Calculated properties

Q: What does r2SCAN+rVV10 give for monoclinic CsGe₂SiP₃ (C2/m, No. 12)?
A: The shear modulus G is 18 GPa and the elastic modulus (E) is 44 GPa.

Q: What does DD-r2SCANH with spin-orbit coupling give for monoclinic Li₃CaYSiN₄ (C2/m, No. 12)?
A: The DD-r²SCANH direct–fundamental gap difference Eg,dir − Eg is 0.22 eV.

Q: What does r2SCAN meta-GGA give for orthorhombic Pd₃₀Zn₄As (Pmmm, No. 47)?
A: The shear modulus G is 50 GPa and the elastic modulus (E) is 136 GPa.

Q: What does r2SCAN meta-GGA give for the (010) orthorhombic BePtBr₆ surface (C222₁, No. 20)?
A: The surface energy σ is 0.0 J/m^2.

Task: estimate the r2SCAN+U result for triclinic GaVO₃ (P1̄, No. 2).
Answer: cell volume per atom 11 Å³ per atom

Q: What does r2SCAN+U give for Y7HfGeW7O32 (P1)?
A: The enthalpy of formation is -2.9 eV per atom.

Q: What does a learned potential, on slabs that it relaxed and DFT didn't give for cubic LiTl₈YCu₆F₂₄ (Pm3̄, No. 200)?
A: The area-weighted surface energy of the Wulff shape (MLIP-relaxed slabs, no DFT relaxation) is 0.46 J/m^2, the relative area of the predominant {hkl} family on the equilibrium crystal shape (ECS), from MLIP-optimized slabs without DFT reoptimization is 72 %, the flatness of the Wulff polyhedron based on surface slabs relaxed only with a machine-learned force field is 1, the Wulff shape elongation (MLIP-relaxed slabs, no DFT relaxation) is 1 and the equilibrium morphology sphericity (slabs optimised by ML potential, not by DFT) is 0.95.

Q: What does r2SCAN meta-GGA give for rhombohedral V₁₁S₂₁ (R3̄, No. 148)?
A: The maximum atomic magnetic moment μ_max is 1.80 μB, the net magnetization is 0.26 T and the energy of the lowest non-ferromagnetic order relative to the ferromagnetic state is 8 meV per magnetic atom.

Task: estimate the r2SCAN meta-GGA result for the (001) surface of IrTa7Nb7ReO40 (P1).
Answer: surface energy σ 0.7 J/m^2

Task: estimate the r2SCAN meta-GGA result for rhombohedral Tb₁₃Mg₄₅Si (R3m, No. 160).
Answer: cell volume per atom 25 Å³ per atom

Q: What does RPA on RPBE's orbitals, for r2SCAN+rVV10's lowest face give for tetragonal Bi₂OS₂ (P4/nmm, No. 129)?
A: The surface energy γ (RPA) is 0.25 J/m^2.

Q: What does r2SCAN meta-GGA give for hexagonal Ni₁₈SiSb₁₇ (P6̄2m, No. 189)?
A: The enthalpy of formation is -0.2 eV per atom.

Task: estimate the r2SCAN+rVV10 result for monoclinic CsInS₂ (C2/c, No. 15).
Answer: total magnetic moment per atom 0.0 μB/atom

Q: What does r2SCAN meta-GGA give for tetragonal Li₃Pd₂H₃ (I4/mmm, No. 139)?
A: The enthalpy of formation is -0.4 eV per atom.

Task: estimate the r2SCAN+rVV10 result for hexagonal NaCuTe (P6₃/mmc, No. 194).
Answer: cell volume per atom 23 Å³ per atom
Measurements on NaCuTe (P4/nmm) find a volume of 22.73 Å³/atom (diffraction).

Task: estimate the RPBE result for the (011) orthorhombic TaSn₂ surface (Fddd, No. 70) (slab: large).
Answer: RPBE ΔE_ads(*O) -1.43 eV